DFT results

r2SCAN meta-GGA gives Sc$_4$ZrAg$_5$ [P4/mmm, no. 123] a density of 6.744 g/cm³, a mean distance to the nearest neighbour of 2.950 Å, a lattice constant a of 3.401 Å, a lattice constant c of 17.25 Å and a mean distance from the Ag site to its 8 nearest neighbours of 2.960 Å.
HSE06 hybrid DFT gives Co3Si [P63/mmc] a density of states within about 0.2 eV of the Fermi level of 0.478 states/eV per atom.
DFT (PBEsol) predicts that TiV$_5$ [Cmmm, no. 65] has an elastic Debye temperature of 329.9 K.
MACE-MPA-0 (machine-learned potential) predicts that ScVCu4Ga2 [P4/mmm] (remark: not the ground state) has a volume of 14.1 Å³ per atom.
DFT-LDA predicts that Mn$_4$GaC$_2$As [P$\bar{6}$m2, no. 187] has a volume of 10.4 Å³ per atom.
DFT (PBEsol) gives ilmenite CdSnO$_3$ (-1.2% uniaxial strain along [1-100]) a volume of 12.9 Å³ per atom.
RS-DDH predicts that C$_{16}$H$_6$Cl$_2$N$_4$ [P2$_1$/c, no. 14] (at 1 GPa) (remark: doubtful: the cell may not be fully relaxed) has a theoretical smallest direct gap of 2.892 eV.
DFT (PBEsol) predicts that Ti$_3$Nb$_3$C$_4$ [P3m1, no. 156] has a volume of 12.6 Å³ per atom.
DFT (PBEsol) gives Mn$_2$SnAl [P4/mmm, no. 123] a density of states within about 0.2 eV of the Fermi level of 0.917 states/eV per atom, a mean Fermi velocity of 2.915 10⁵ m/s, a spin polarisation near the Fermi level of -28.73 % and a largest spin moment on one atom of 2.259 μB.
DFT (PBEsol) predicts that LaCoSi$_2$ [Cmcm, no. 63] has a theoretical band gap of 0.00 eV.
DFT-LDA gives VMnAl2 [P4/mmm] (-1.5% biaxial strain in the (001) plane) a magnetic moment of 0.53 μB per atom.
PET-OMat-S (machine-learned potential) predicts that TiTa$_4$Hf$_5$ [P4/mmm, no. 123] has a shear modulus (Hill average) of 32.48 GPa, a Young's modulus (Hill average) of 89.01 GPa, an elastic constant C11 of 148.5 GPa, an elastic constant C12 of 117.1 GPa, an elastic constant C13 of 96.01 GPa and an elastic constant C33 of 126.8 GPa.
r2SCAN meta-GGA gives EuCo$_4$P$_3$ [P4/mmm, no. 123] (+1% biaxial strain in the (001) plane) a density of states within about 0.2 eV of the Fermi level of 0.492 states/eV per atom, a spin polarisation near the Fermi level of 19.14 %, a largest spin moment on one atom of 6.783 μB, an energy relative to the unstrained cell of 2.666 meV/atom and a mean in-plane stress, positive in tension of 3.093 GPa.
RPA@r²SCAN gives TiTaRe$_4$ [F$\bar{4}$3m, no. 216] a formation energy of -0.10 eV per atom.
DFT (PBEsol) gives CaLaAuGa [F-43m] an elastic constant C44 of 33.05 GPa, a Poisson's ratio (Hill average) of 0.323, a longitudinal speed of sound in a polycrystal of 3.522 km/s, a transverse speed of sound in a polycrystal of 1.803 km/s and an elastic Debye temperature of 206.5 K.
DFT (PBEsol) gives ilmenite-type ZnSnO3 [R-3] (-2% uniaxial strain along [0001]) a hole mass (harmonic mean over directions) of 2.692 m_e, an energy relative to the unstrained cell of 2.552 meV/atom and a uniaxial stress, positive in tension of -3.372 GPa.
r2SCAN meta-GGA gives YRh$_2$P$_2$ [P4/nmm, no. 129] (+2% uniaxial strain along [001], other dimensions held) a density of states within about 0.2 eV of the Fermi level of 0.471 states/eV per atom and a uniaxial stress, positive in tension of 5.062 GPa.
HSE06+D3 gives AlSe$_2$ [P$\bar{1}$, no. 2] a volume of 26.9 Å³ per atom.
r2SCAN meta-GGA gives Mg$_2$CuScSe$_4$ [I$\bar{4}$, no. 82] (at 6 GPa) (remark: doubtful) an electron effective mass of 1.00 electron masses.
r2SCAN meta-GGA gives In$_2$SSe$_2$ [Immm, no. 71] (on the lattice of Sc2SSe2) a mean distance to the nearest neighbour of 2.648 Å and a mean distance from the In site to its 6 nearest neighbours of 2.672 Å.
RS-DDH gives Rb4HfSe4 [I-42m] a theoretical smallest direct gap of 4.389 eV.
DFT (PBEsol) predicts that Nb$_3$Al$_2$ [P4/mbm, no. 127] has a volume of 16.8 Å³ per atom.
optPBE-vdW gives CoSeS [Pmn2$_1$, no. 31] (no spin) (remark: doubtful: it includes the strain energy of another functional's geometry) an energy relative to the ferromagnetic start of 0.88 meV per Co atom.
PET-OMat-S (machine-learned potential) predicts that FeAu2In [Pmmm] (-1.5% uniaxial strain along [100]) has an energy relative to the unstrained cell of 0.493 meV/atom and a uniaxial stress, positive in tension of -0.561 GPa.
r2SCAN meta-GGA gives PbGe2Si5 [Pmm2] (at 6 GPa) a volume of 21.3 Å³ per atom.
HSE06 hybrid DFT gives CaMnSb$_2$ [P4/nmm, no. 129] (+3% biaxial strain in the (001) plane, other dimensions held) (remark: doubtful: the gap is so narrow that the bands may be crossed or inverted) a theoretical smallest direct gap of 0.598 eV.
r2SCAN meta-GGA gives CdI$_3$ [C2, no. 5] (+1.6% biaxial strain in the (100) plane) (remark: doubtful) an electron effective mass of 1.28 electron masses.
r2SCAN meta-GGA predicts that Ta6NbMo5 [Immm] has a density of 13.62 g/cm³, a mean distance to the nearest neighbour of 2.782 Å, a lattice constant a of 4.565 Å, a lattice constant b of 6.462 Å, a lattice constant c of 13.71 Å and a mean distance from the Nb site to its 8 nearest neighbours of 2.822 Å.
DFT (PBEsol) predicts that TiAu$_5$As [P4/mmm, no. 123] has a magnetic moment of 0.06 μB per atom.
MGGAC gives Ca$_2$ZnNSb [P2$_1$/m, no. 11] (on the lattice of Sr2ZnNSb) a theoretical smallest direct gap of 1.488 eV.
When unstrained CuLaOTe (P4/nmm) is measured, the band gap is 2.4 eV (powder, optical measurement). HSE06 hybrid DFT predicts that CuLaOTe [P4/nmm, no. 129] (on the lattice of CuInOTe) has a theoretical band gap of 1.96 eV.
DFT-LDA gives Pb$_2$AlNbO$_6$ [Fm$\bar{3}$m, no. 225] (remark: doubtful: it includes the strain energy of another functional's geometry) a formation energy of -2.49 eV per atom.